Calculated properties

Pd20AgAu3 (space group I4/mmm, No. 139), +2.4% uniaxial strain along [110], other dimensions held
functional: DFT (r2SCAN)
density of states within about 0.4 eV of the Fermi level: 1.423 states/eV per atom
energy relative to the unstrained cell: 5.382 meV/atom
uniaxial stress, positive in tension: 4.466 GPa

NiGeO3 (space group R32), R32 order with 75% unlike pairs
functional: Hartree-Fock
remark: doubtful: it includes the strain energy of another functional's geometry
energy relative to the R-3 order with 25% unlike pairs: 71.33 meV/atom

Ca3Al3Sn2SbO14 (space group P321, No. 150)
functional: DFT (r2SCAN)
volume: 12.9 Å³ per atom

Yb2Eu2Bi2O (space group I4/mmm, No. 139), +1.5% biaxial strain in the (001) plane
functional: DFT-PBEsol
remark: 4f moments left out
spin polarisation near the Fermi level: 98.03 %
largest spin moment on one atom: 6.619 μB
energy relative to the unstrained cell: 4.072 meV/atom
mean in-plane stress, positive in tension: 1.780 GPa

Ta3W2CN4 (space group P3m1, No. 156)
functional: hybrid DFT (HSE06)
volume: 10.5 Å³ per atom

triiron silicide (space group Fm-3m, No. 225), +2.4% uniaxial strain along [001]
functional: PET-OMat-S (machine-learned potential)
volume: 10.9 Å³ per atom
lab value: unstrained Fe3Si (Fm-3m): volume = 11.24 Å³/atom (diffraction)

ordered Rb0.75K0.25InPH (space group R3m, No. 160)
functional: hybrid DFT (HSE06)
formation energy: -0.35 eV per atom

wurtzite-stannite Ag2HgSnSe4, +2% uniaxial strain along [001]
functional: DFT (r2SCAN)
energy relative to the unstrained cell: 1.912 meV/atom
uniaxial stress, positive in tension: 1.112 GPa

Ba6SbP5 (space group P31m, No. 157)
functional: GAM
theoretical band gap: 0.65 eV

CaRuO4 (space group I41/amd)
functional: vdW-DF2
net magnetic moment: 0.00 μB per atom

TcCuF6 (space group R-3)
functional: DFT (r2SCAN)
volume: 12.1 Å³ per atom

As3InS6 (space group Cmc2_1, No. 36)
functional: PET-MAD-S 1.6 (machine-learned potential)
formation energy: -0.23 eV per atom

Li2CdSiSe4 (space group I-42m, No. 121)
functional: DFT-PBEsol
elastic Debye temperature: 218.5 K

Ca2PtPdPb4 (space group Amm2, No. 38)
functional: PET-MAD-S 1.6 (machine-learned potential)
remark: doubtful: it relaxed to a cell whose proportions differ from the given one's by over 8%
volume: 25.4 Å³ per atom

Zr3Pt3Ge2Si (space group P-62m)
functional: DFT-PBEsol
remark: without LO-TO splitting
highest zone-center phonon frequency: 314 cm⁻¹

ilmenite-type zinc metasilicate, +3.6% uniaxial strain along [0001]
functional: hybrid DFT (HSE06)
theoretical band gap: 5.46 eV

TaMoN (space group P4/nmm)
functional: rSCAN
density of states within about 0.2 eV of the Fermi level: 0.257 states/eV per atom

CuAlTe2 (space group I-42d), -1.6% uniaxial strain along [100]
functional: PET-OMat-S (machine-learned potential)
energy relative to the unstrained cell: 0.787 meV/atom
uniaxial stress, positive in tension: -0.540 GPa

Au2SiSe3 (space group Cc, No. 9)
functional: PET-OMat-S+D3(BJ) (machine-learned potential)
shear modulus (Hill average): 18.83 GPa
Young's modulus (Hill average): 48.16 GPa
Poisson's ratio (Hill average): 0.279
longitudinal speed of sound in a polycrystal: 2.786 km/s
transverse speed of sound in a polycrystal: 1.542 km/s
elastic Debye temperature: 179.8 K

Ga2Si2O7 (space group C2/m, No. 12)
functional: SevenNet-0 (machine-learned potential)
volume: 10.8 Å³ per atom

SnWO5 (space group C2, No. 5), +3% uniaxial strain along [010], other dimensions held
functional: hybrid DFT (HSE06)
theoretical smallest direct gap: 4.003 eV

C11H12FAtN4O3 (space group P1, No. 1)
functional: rVV10
remark: doubtful: the cell isn't fully relaxed
mean electron effective mass: 1.92 electron masses

Fe2PtCoNi4 (space group P4/mmm)
functional: MACE-MPA-0 (machine-learned potential)
shear modulus (Hill average): 104.4 GPa
Young's modulus (Hill average): 269.7 GPa
elastic constant C11: 302.4 GPa
elastic constant C12: 178.3 GPa
elastic constant C13: 161.3 GPa
elastic constant C33: 340.1 GPa

Ta2W3Nb2 (space group R-3m)
functional: SCAN+rVV10
density of states within about 0.2 eV of the Fermi level: 0.787 states/eV per atom